| Compound | Symmetry | Case | Method | Remark | Calculated band gap [eV] | measured |
|---|---|---|---|---|---|---|
| orthorhombic CdPb2SnTe4 | No. 66 | -1.6% uniaxial strain along [100] | HSE06 | - | 0.00 | - |
| hexagonal NbS | No. 187 | +1% biaxial strain in the (10-10) plane | HSE06 | - | 0.00 | - |
| cubic Cr7Ge | No. 200 | - | HSE06 | - | 0.00 | - |
| tetragonal Ag2Cr | No. 139 | - | PBEsol | - | 0.00 | - |
| rhombohedral BiInS2 | No. 166 | +2.4% biaxial strain in the (0001) plane | HSEsol | - | 0.00 | - |
| trigonal AsGa4P2Sb | No. 156 | -1.5% biaxial strain in the (0001) plane | r2SCANh | - | 0.54 | - |
| hexagonal Al3MnPb2Y3 | No. 189 | - | LDA | - | 0.00 | - |
| tetragonal CaGa3Zn | No. 119 | - | HSE06 | - | 0.00 | - |
| monoclinic BaBiO3 | C2/m | - | OFR2 | - | 0.31 | - |
| C4H6N2O4 | P-1 | at 1 GPa | r2SCAN+D3(BJ)-ATM | - | 3.43 | - |
| tetragonal Ga3La2Ni4Zn | No. 115 | -1.2% uniaxial strain along [110] | SCAN+rVV10 | - | 0.00 | - |
| monoclinic CoFe5GeMn | No. 10 | +3% biaxial strain in the (100) plane, other dimensions held | HISS | - | 0.00 | - |
| triclinic C7H6FN3O4S2 | No. 1 | -1.2% biaxial strain in the (001) plane | rVV10 | doubtful: the cell isn't fully relaxed | 3.30 | - |
| hexagonal Ba2Cl2PTl | No. 187 | +3% biaxial strain in the (0001) plane | HSE06@PBE | - | 1.08 | - |
| trigonal AlGa2N3 | No. 156 | -1% biaxial strain in the (0001) plane | evGW0@r2SCAN | - | 4.26 | AlGa2N3 (alloy, P63mc): band gap 4.09 eV (film, photoluminescence peak) |
| Mo5Al2C2N | R-3m | at 5 GPa | PBEsol | - | 0.00 | - |